Calculated properties

| formula | symmetry | case | theory | remark | result | measured |
|---|---|---|---|---|---|---|
| Hf3TiN4 | #221 | +1% uniaxial strain along [111] | r²SCAN | - | D(E) averaged from about 0.2 eV below to about 0.2 eV above E_F 0.376 states/eV per atom; strain energy E_s 1.063 meV atom⁻¹; uniaxial tensile stress (negative in compression) 3.467 GPa | - |
| TaW3 | #223 | -2% biaxial strain in the (110) plane | LDA | - | D(E) averaged from about 0.2 eV below to about 0.2 eV above E_F 0.648 states/eV per atom; strain energy E_s 17.46 meV atom⁻¹; average in-plane stress (tensile positive) -8.864 GPa | - |
| PHF2 | #19 | -2.25% biaxial strain in the (001) plane | HSE06@PBE | - | computed bandgap 4.02 eV | - |
| tantalum pentoxide | #25 | -1% biaxial strain in the (001) plane | PET-OMat-S (machine-learned potential) | - | V/N 12.6 Å3/atom | unstrained Ta2O5 (Pmmm): volume = 12.73 Å³/atom (diffraction) |
| eta-Cu2In | #194 | - | PBEsol | - | enthalpy of formation 0.06 eV/atom | formation enthalpy = -24 kJ/mol (η) |
| CdMn3Te4 | #160 | - | PBE | - | a-axis length 4.562 Å; length of lattice vector c 44.36 Å; theoretical density 4.909 g/cm^3; mean NN distance 2.765 Å; shortest Cd–X distance (X in the first shell) 2.842 Å; distance from Cd to its farthest first-shell neighbor 2.863 Å | - |
| SrPd5 | P6/mmm | - | PBEsol | - | theoretical density 9.468 g/cm^3; mean NN distance 2.747 Å; a-axis length 5.356 Å; length of lattice vector c 4.375 Å; average distance from the Pd site to the atoms in its nearest-neighbour shell 2.678 Å | density = 9.266 g/cm³ (Cu5Ca type), a = 5.41, c = 4.42 Å (quoted from Pearson's handbooks) |
| rock-salt zinc oxide | #225 | - | LDA | - | V/N 9.4 Å3/atom | ZnO (P63mc): volume = 11.90 Å³/atom (298 K, diffraction) |
| SnPt2S6 | - | sheet | HSE06@PBE | - | electron affinity (EA) 4.23 eV | - |
| ScTaPd2Sn2 | R3m | - | GW (G0W0@PBEsol) | - | computed E_g (direct) 1.403 eV | - |
| MgAgAs-type TiPtGe | - | - | PET-MAD-S 1.6 (machine-learned potential) | - | enthalpy of formation -0.97 eV/atom | - |
| Na2MoO4 | Fd-3m | -0.5% uniaxial strain along [001] | r²SCAN | - | strain energy E_s 0.105 meV atom⁻¹; uniaxial tensile stress (negative in compression) -0.500 GPa | - |
| LiSr2InSb2 | #31 | - | PBE | - | a-axis length 4.689 Å; lattice parameter b 7.847 Å; length of lattice vector c 10.11 Å; theoretical density 4.824 g/cm^3; mean NN distance 3.073 Å; shortest Li–X distance (X in the first shell) 2.836 Å | - |
| fluorite-type lutetium dihydride | - | +1% biaxial strain in the (111) plane | r²SCAN | - | D(E) averaged from about 0.2 eV below to about 0.2 eV above E_F 0.184 states/eV per atom; mean magnitude of the group velocity on the Fermi surface 7.616 10⁵ m/s; strain energy E_s 1.066 meV atom⁻¹; average in-plane stress (tensile positive) 2.308 GPa | - |
| InAl2Sb3 | #44 | - | PBE | - | theoretical density 4.637 g/cm^3; mean NN distance 2.714 Å; a-axis length 4.482 Å; lattice parameter b 13.44 Å; length of lattice vector c 6.347 Å; average of the 4 shortest interatomic distances from the Al site 2.699 Å | - |
| Mo3NbN4 | #65 | - | PBEsol | - | frequency of the lowest Γ-point optical mode (negative values denote imaginary frequencies) -296.0 cm-1 | - |
| Zr2GeSn | P3m1 | - | PBE | - | theoretical density 6.443 g/cm^3; mean NN distance 2.844 Å; a-axis length 3.487 Å; length of lattice vector c 18.29 Å; average of the 4 shortest interatomic distances from the Zr site 2.933 Å | - |
| CsAu3O2 | #164 | -2.25% biaxial strain in the (10-10) plane | PBE | - | frequency of the lowest Γ-point optical mode (negative values denote imaginary frequencies) 23.89 cm-1; mean high-frequency relative permittivity 4.294; directionally averaged long-wavelength refractive index 2.072 | - |
| SrAl2PbO6 | #123 | at 6 GPa | LAK | - | computed bandgap 0.00 eV | - |
| Ru2CoNiSi8 | R3m | - | PBEsol | - | a-axis length 3.800 Å; length of lattice vector c 39.50 Å; theoretical density 5.491 g/cm^3; mean NN distance 2.345 Å | - |
| Ge3Si5 | Cmm2 | - | MACE-MPA-0 (machine-learned potential) | without LO-TO splitting | maximum zone-center phonon frequency (no LO-TO splitting) 407 cm-1 | - |
| In2GaAs3 | #156 | on the lattice of In2GaP3 | r²SCAN | - | mean NN distance 2.470 Å; average of the 4 shortest interatomic distances from the As site 2.497 Å | - |
| CdZn5O6 | P3m1 | -0.5% biaxial strain in the (0001) plane | PBE | - | strain energy E_s 0.307 meV atom⁻¹; average in-plane stress (tensile positive) -0.946 GPa | - |
| zinc-blende SnGe | - | - | LDA | - | modulus of rigidity (Hill average) 37.01 GPa; VRH-averaged elastic modulus E 90.89 GPa; elastic stiffness constant C11 91.63 GPa; elastic stiffness constant C12 37.69 GPa; elastic stiffness constant C44 45.75 GPa | - |